Calculated properties

Crystal; Space group; Theory; Remark; Calculated band gap [eV]; observed
KScO2 (potassium scandium oxide); P6_3/mmc; HSE06; -; 5.48; -
C16H16N4O3; P-1; HSE06; -; 2.66; -
FeAlF6 (iron aluminum fluoride); P-31c; r²SCAN+U; -; 4.15; -
Sc2NiIr3 intermetallic; R-3m; r2SCAN; -; 0.00; -
BiSiTe3; P-31m; HSE06; -; 1.18; BiSiTe3 (R-3): band gap 0.25 eV (infrared absorption edge)
Na8As2S; C2/m; r2SCAN; -; 0.71; -
BaMnCl5 (barium manganese chloride); Cc; HSE06; -; 2.41; -
SrB2F8; C2/m; HSE06; -; 10.70; -
AgGa5S8 (silver gallium sulfide); P-42m; GW (G0W0 from r²SCAN); -; 2.71; -
FePd8Cu2; C2/m; r2SCAN; -; 0.00; -
AuInTe2 (gold indium telluride); Pbcn; HSE06; -; 1.70; -
ZrHfP2S2; Imm2; HSE06; -; 0.00; -
TlCuF3 (thallium copper fluoride); I4/mcm; r²SCAN+U; -; 2.16; -
K3CrC6N6; P2_1/c; HSE06; -; 4.63; -
Hf3N2 (hafnium nitride); R-3c; HSE06; -; 0.00; -
NdHO; P4/nmm; HSE06; 4f levels left out; 3.00; -
Sr2YScS4 (strontium yttrium scandium sulfide); P2/m; r2SCAN; -; 0.00; -
Ba2B6O13H4; P2_1; HSE06; -; 7.23; -
CaBiCr2O6 (calcium bismuth chromium oxide); Pmn2_1; HSE06; -; 0.27; -
C28H28Br2Cd2N4O10; P-1; r²SCAN+rVV10; -; 3.08; -
Mg2ZnBi2 intermetallic; Ibam; HSE06; -; 0.00; -
Cs5Np2F12 (cesium neptunium fluoride); C2/m; HSE06; -; 0.24; -
TlY2PuO8 (thallium yttrium plutonium oxide); Cmmm; r2SCAN; -; 1.80; -
topaz-type Al2GeO4F2; -; HSE06; -; 6.47; -